1. CuSrSF [P4/nmm]: hybrid DFT (HSE06) volume 17 Å³ per atom [experiment: volume = 16.94 Å³/atom (diffraction)]
2. Cu5AgRu2 [P3m1], -1.5% uniaxial strain along [0001]: LAK volume 14 Å³ per atom